tetragonal Ni2Si2Zr (I4/mmm, tetragonal) (+1.5% uniaxial strain along [001], other dimensions held) was studied in PET-OMAD-S (machine-learned potential), where its E_strained − E_unstrained equals 2.386 meV atom⁻¹ and its σ (uniaxial, tension positive) equals 4.152 GPa.
rhombohedral MgPb3Se2Te2 (R3m, rhombohedral) (+2% biaxial strain in the (10-10) plane, other dimensions held) was studied in DSH+SOC, where its theoretical band gap equals 0.5 eV.
Within hybrid DFT (HSE06), tetragonal AlCuSm2 (P4/mmm, tetragonal) is found to have a theoretical band gap of 0.0 eV.
Sc4S4TeSe (Imm2) was studied in DFT (LDA), where its theoretical lowest direct bandgap equals 1.675 eV.
Within r²SCAN+D4, hexagonal B8CdMg3 (P6/mmm, hexagonal) is found to have a density of electronic states g(E) within roughly 0.4 eV on either side of the Fermi level of 0.200 states/eV per atom.
Within DFT (r2SCAN), orthorhombic Ge2O8TiZr (Immm, orthorhombic) (at 5 GPa) is found to have an average volume per atom of 10 Å3/atom.
marcasite-type ruthenium diantimonide (Pnnm, orthorhombic) was studied in DFT-PBEsol, where its G_H equals 83.36 GPa, its VRH-averaged elastic modulus E equals 206.5 GPa, its isotropic Poisson ratio (VRH) equals 0.239, its v_L (polycrystal) equals 5.171 km s⁻¹, its polycrystalline shear wave velocity equals 3.030 km s⁻¹ and its Debye characteristic temperature from elastic data equals 362.5 K. When it is measured, the Debye temperature is 359 K (single crystal, calorimetric, specific heat).
tetragonal NiTi2 (I4/mmm, tetragonal) (-1.2% biaxial strain in the (001) plane) was studied in PET-OMAD-S (machine-learned potential), where its E_strained − E_unstrained equals 1.596 meV atom⁻¹ and its average in-plane stress (σ_xx + σ_yy)/2 (tensile > 0) equals -1.405 GPa.